## Hf3ZrO in Pm-3m
HSE06 hybrid DFT results
polycrystalline Poisson's ratio ν (Hill average): 0.247

## monoclinic CrPt4Cu3 in C2/m
r2SCAN meta-GGA results
remark: doubtful: the average over energy may be far from the value at the Fermi level itself, and can even change the other way
spin polarization ratio near the Fermi energy: 23.71 %

## orthorhombic Ga4N3P in Pmn21, neutral point defect V_{Ga} (site 3 of 3), 32-atom cell, from the pure elements
N12 results
remark: doubtful: it includes the strain energy of another functional's geometry
formation enthalpy: 5.7 eV

## orthorhombic MgFeAlO4 in Imma, neutral point defect Fe_{Mg}, 28-atom cell, from the pure elements
DFT (PBEsol) results
remark: doubtful
formation enthalpy: 3.2 eV

## rhombohedral BaPdZnAl in R3m
PET-OMAD-S (machine-learned potential) results
Hill shear modulus: 22.01 GPa
VRH-averaged elastic modulus E: 58.03 GPa
elastic constant C11: 117.0 GPa
elastic constant C12: 56.57 GPa
elastic constant C13: 19.23 GPa
elastic constant C33: 78.35 GPa

## tetragonal NbPd2Al3 in P4/mmm, (101) slab, 14.1 Å film
r2SCAN meta-GGA results
mean nearest-neighbour distance: 2.604 Å
vertical distance between the film's topmost and bottommost nuclei: 13.16 Å
shortest interatomic distance: 2.500 Å

## orthorhombic SrHgGeSe4 in Ama2
DD-r2SCANH results
calculated max. energy gap near EF: 2.417 eV
calculated ε(lowest unoccupied) − ε(highest occupied): 2.417 eV
experiment: band gap 2.42 eV (powder)

## tetragonal YAu2 in I4/mmm, point defect In_{Au}, 1 in 18
r2SCAN meta-GGA results
density of states within about 0.4 eV of the Fermi energy: 0.341 states/eV per atom

## orthorhombic TiRhAs in Pnma
HISS results
remark: doubtful: the average over energy may be far from the value at the Fermi level itself, and can even change the other way
density of states within about 0.4 eV of the Fermi energy: 0.196 states/eV per atom

## Mn2Al3Ga3 in C222
SevenNet-0 (machine-learned potential) results
cell volume per atom: 14 Å^3/atom

## Na4CdAs2 in R-3m
DFT (PBEsol) results
calculated lowest direct band-gap energy E_dir: 0.584 eV

## CsZnBr3 in C2/m, (001) surface, 11.6 Å film
HSE12s results
CBM depth below vacuum: 2.0 eV

## tetragonal MgZn2SSe2 in I-4m2
r2SCAN meta-GGA results
calculated lowest direct band-gap energy E_dir: 2.506 eV

## YAlCO in R-3m, (11-20) surface, 8.6 Å film
HSE06 hybrid DFT results
CBM depth below vacuum: 2.1 eV

## monoclinic Mn2Pd6Ag in C2/m, (001) slab, 7.8 Å film
HSE03 results
remark: not the ground state
calculated bandgap energy: 0.0 eV

## Rb2NiH4 in I4/mmm, (100) surface, 14.6 Å film
r2SCAN meta-GGA results
ionization potential (IP): 3.2 eV

## tetragonal YRu4P2 in P42/mnm
HSE06 hybrid DFT results
remark: doubtful: it includes the strain energy of another functional's geometry
ΔEf: -0.8 eV atom⁻¹

## Cr3Si-type Mo3Sn
HSEsol results
density of states within about 0.4 eV of the Fermi energy: 0.444 states/eV per atom

## IrPtSn4 in P4/mmm, (101) surface, 7.4 Å film
SCAN+rVV10 results
remark: doubtful: it includes the strain energy of another functional's geometry
surface energy per unit area: 0.9 J/m2

## orthorhombic Ba2Mg4Sn3Ge in C222, point defect Cd_{Mg} (site 3 of 3), 1 in 12
PET-MAD-S 1.6 (machine-learned potential) results
ΔE_sub: 0.2 eV

## tetragonal PH4I in P4/nmm
DFT-LDA results
calculated max. energy gap near EF: 3.637 eV
calculated ε(lowest unoccupied) − ε(highest occupied): 3.637 eV

## hexagonal Zr5Ge3 in P63/mcm, point defect Ta_{Zr} (15-fold site), 5% Ta
HSE06 hybrid DFT results
density of states within about 0.4 eV of the Fermi energy: 0.417 states/eV per atom

## LaPdHg in P31m
SCAN+rVV10 results
density of states within about 0.4 eV of the Fermi energy: 0.658 states/eV per atom

## trigonal RbMgSbBr6 in P312, (11-20) slab, 10.6 Å film
SOGGA results
CBM depth below vacuum: 3.7 eV